crystal	space group	expt.	functional	remark	computed band gap [eV]
CdInAsS	R3m, #160	-	G0W0 with spin-orbit coupling	-	0.91
triclinic bismuth orthoniobate	-	optical gap = 3.36 eV (at an unstated temperature, by diffuse reflectance, on a polycrystal)	DD-r2SCANH with spin-orbit coupling	-	4.12
MgHg2CdSe4	I-42m	-	G0W0 with spin-orbit coupling	-	1.21
α2-trititanium aluminide	-	band gap = 0 eV (metallic, no gap)	r2SCAN+rVV10	-	0.00
Zn₈AlSi₇Sb₁₆	I4̄, #82	-	HSEsol	-	0.00
CrZr8Ge7O32	I-4	-	HSE06	-	3.61
Ti₂CdN	P6₃/mmc, #194	-	r2SCAN	-	0.00
MgAlBO₄	Pnma, #62	-	QSGW	-	11.50
Rb₂PbO₃	Cmc2₁, #36	-	HSE06	-	2.79
Sm4PdO7	P-1	-	HSE06	4f levels left out	2.79
FeTiTaO₆	P4₂nm, #102	-	HSE06	-	3.46
Li₃Cr₂VO₆	C2/m, #12	-	HSE06	-	2.96